Calculated properties

FeTaS2Te2 (P-6m2) | SCAN | total magnetic moment per atom: 0.45 μB per atom
TaReS2Te2 (P3m1), ε_biax = +1.5% in the (0001) plane, all other strains zero | r2SCAN+rVV10 | density of states within about 0.2 eV of the Fermi energy: 0.784 states/eV per atom
MnCoGa2 (I4/mmm), uniaxial strain ε = -1.5% along [001] | DFT-PBEsol | avg. transverse strain εT: 0.587 %
NbCrN2 (P4/mmm), uniaxial [100] strain of +3%, laterally clamped | DFT (LDA) | density of states within about 0.2 eV of the Fermi energy: 0.488 states/eV per atom | ⟨vF⟩: 5.578 10⁵ m/s | spin polarization P close to the Fermi level: 5.43 % | largest atomic spin magnetic moment: 2.081 Bohr magnetons
HfCoB (P-62m) | DFT-r2SCAN | density of states within about 0.2 eV of the Fermi energy: 0.276 states/eV per atom
MgZnO2 (R3m), +1.2% (0001) biaxial strain | PBEsol+D3(BJ) | E(ε) − E(0): 2.385 meV atom⁻¹ | avg. in-plane stress (+ = tension): 3.018 GPa
Ba2PCl (R-3m), +1.5% (10-10) biaxial strain | DFT-PBEsol (remark: doubtful) | ⟨ε∞⟩: 5.769 | directionally averaged long-wavelength refractive index: 2.402
CoPd (Pm-3m) | PW91 | total magnetic moment per atom: 1.12 μB per atom; vs observed: CoPd (Fm-3m): saturation moment per atom 1.16 μB (extrapolated to 0 K and infinite field, magnetic induction)
VOCl (Pmmn), +2.25% (001) biaxial strain | r2SCAN+D3(BJ) | lattice parameter along the a axis: 3.395 Å | b-axis lattice constant: 3.824 Å | cell length c: 7.708 Å | volumetric mass density: 3.398 g/cm3 | average nearest-neighbour interatomic distance: 2.114 Å | minimum distance from V to its nearest neighbors: 1.981 Å; vs observed: VOCl (Pmmn): a = 3.295 Å (powder X-ray Rietveld refinement, on the paper's own axes); unstrained VOCl (Pmmn): density 3.45 g/cm³ (X-ray density)
Sn4S5Se3 (Cm), -1% (001) biaxial strain | DFT-PBEsol | calculated direct gap Eg,dir: 0.430 eV; vs observed: unstrained SnS1.25Se0.75 (alloy, P-3m1): optical gap 1.71 eV (300 K, piezoreflectance)
CaHfO2F2 (R3m) | WC (remark: doubtful) | hole conductivity effective mass (directional harmonic mean): 6.551 m_0
Ge2SSe, sheet | DFT (LDA) | conduction band minimum below the vacuum level: 3.57 eV